DFT results

Within r2SCAN+rVV10, from the optical spectrum, ZrNi₂Zn₃ (P6/mmm, #191) is found to have an intraband plasma energy ħω_p of 4.47 eV.
ZrTa₂C₃ (P-3m1, #164) (wavelength: 633, thickness: 10) was studied in PBEsol, from the optical spectrum, where its intraband plasma energy ħω_p equals 6.27 eV.
Within r2SCAN, from the optical spectrum, terbium monosulfide (Pm-3m, #221) is found to have an intraband plasma energy ħω_p of 5.06 eV.
Within r2SCAN, from the optical spectrum, Ti₃AlO (Cmcm, #63) is found to have an intraband plasma energy ħω_p of 3.06 eV.
Within r2SCAN, from the optical spectrum, Rh₃Te₂ (Cmcm, #63) is found to have an intraband plasma energy ħω_p of 3.68 eV.
dysprosium monoselenide (Fm-3m, #225) was studied in r2SCAN, from the optical spectrum, where its intraband plasma energy ħω_p equals 6.68 eV.
Fe₅Ir₄ (I4/mmm, #139) was studied in r2SCAN, from the optical spectrum, where its intraband plasma energy ħω_p equals 2.51 eV.
Within r2SCAN, from the optical spectrum, YCo₉Si₂ (I4₁/amd, #141) is found to have an intraband plasma energy ħω_p of 2.49 eV.
Within r2SCAN, from the optical spectrum, Hf₃Nb₂Ga₃ (P6₃/mcm, #193) is found to have an intraband plasma energy ħω_p of 2.51 eV.
Within PBEsol, from the optical spectrum, δ-WN (P-6m2) (wavelength: 532, thickness: 10) is found to have an intraband plasma energy ħω_p of 8.51 eV.
Within r2SCAN+rVV10, from the optical spectrum, MnFeAl (P6₃/mmc, #194) is found to have an intraband plasma energy ħω_p of 5.16 eV.
MnNi4 (I4/m) was studied in r2SCAN, from the optical spectrum, where its intraband plasma energy ħω_p equals 5.58 eV.
Mg₄FeRh₅ (P4/mmm, #123) was studied in r2SCAN, from the optical spectrum, where its intraband plasma energy ħω_p equals 5.75 eV.
Ti₃MoNi (Cmcm, #63) was studied in r2SCAN, from the optical spectrum, where its intraband plasma energy ħω_p equals 2.93 eV.
Experimentally, MgB2 (P6/mmm) has a plasma energy of 6.3 eV (in the basal plane, 295 K, ellipsometry and reflectivity). AlB2-type magnesium diboride was studied in r2SCAN, from the optical spectrum, where its intraband plasma energy ħω_p equals 7.10 eV.
Within r2SCAN, from the optical spectrum, Zr₁₀Sn₃Bi₃ (P-62m, #189) is found to have an intraband plasma energy ħω_p of 2.35 eV.
Within r2SCAN, from the optical spectrum, Heusler Co₂ZrAl is found to have an intraband plasma energy ħω_p of 3.92 eV.
Within r2SCAN, from the optical spectrum, Ta₈CN₇ (Fm-3m, #225) is found to have an intraband plasma energy ħω_p of 7.89 eV.
cubic antiperovskite La₃AlN was studied in r2SCAN, from the optical spectrum, where its intraband plasma energy ħω_p equals 3.29 eV.
Within r2SCAN, from the optical spectrum, MgAl₅O₈ (F-43m, #216) is found to have an intraband plasma energy ħω_p of 2.74 eV.
Within r2SCAN, from the optical spectrum, CuRuO₄ (Cmmm, #65) is found to have an intraband plasma energy ħω_p of 3.32 eV.
YMg₂Pd₅ (I4/mmm, #139) was studied in r2SCAN, from the optical spectrum, where its intraband plasma energy ħω_p equals 4.46 eV.
Within r2SCAN, from the optical spectrum, Zr₅Rh₂ (C2/c, #15) is found to have an intraband plasma energy ħω_p of 1.89 eV.
Within r2SCAN+rVV10, from the optical spectrum, La₃Ga₃Al (C2/m, #12) is found to have an intraband plasma energy ħω_p of 1.86 eV.